First-principles data

crystal & space group & system & method & remark & result & expt. \\
\hline
3C-AlN & - & V_N (q = 0) defect, cell size N_atoms = 32 & PBEsol & doubtful & net spin moment of the cell 0.001 μB; largest spin moment on one atom 0.000 μB & - \\
K4Ta2Sb2O11N & Amm2 & close pair & LDA & - & net spin moment of the cell 2 μB; largest spin moment on one atom 0.800 μB & - \\
rhombohedral NaNbO3 & R3c & - & PBEsol & - & density 4.566 g/cm³; mean distance to the nearest neighbour 1.998 Å; lattice constant a 5.489 Å; lattice constant c 13.70 Å; mean distance from Na to its 6 nearest neighbours 2.479 Å & a = 5.486, c = 13.73 Å (84 K, diffraction); NaNbO3 (Pbcm): density = 4.57 g/cm³ (theoretical (X-ray) density) \\
SnGeS2Se2 & C2/m & sheet, 1 layer & rev-vdW-DF2 & - & computed smallest direct gap 0.298 eV & - \\
Hf2Ti7 & Amm2 & (010) surface, 20.4 Å film & PET-OMat-S (machine-learned potential) & - & surface energy 1.8 J/m² & - \\
Ga2AlP3 & P3m1 & (11-20) surface, 3.9 Å film & WC & - & ionization energy 5.6 eV & - \\
alpha-quartz GeO2 & P3221 & (0001) surface, 9.5 Å film & PBE0@PBE & - & computed band gap 6.2 eV & bulk GeO2 (hexagonal, quartz type, P3121): band gap = 6.6 eV \\
alpha-WB & I41/amd & - & PET-OMat-S (machine-learned potential) & - & volume 11 Å³ per atom & volume = 10.27 Å³/atom (diffraction) \\
(010)-oriented TaNb2C3 surface & Immm & d_slab = 4.4 Å & PBEsol & - & mean distance to the nearest neighbour 2.133 Å; distance between the film's outermost nuclei 2.260 Å; shortest distance between two atoms 2.104 Å & - \\
LuN & Fm-3m & (001) surface, 14.3 Å film & r²SCAN & doubtful: it includes the strain energy of another functional's geometry & surface energy 1.4 J/m² & - \\
Ti2CN & R-3m & (11-20) surface, 7.5 Å film & PET-OMAD-S (machine-learned potential) & - & surface energy 3.5 J/m² & - \\
(11-20)-oriented AgInGe2O6 surface & R-3 & d_slab = 10.4 Å & PBE+D3(BJ) & doubtful: it includes the strain energy of another functional's geometry & surface energy 0.6 J/m² & - \\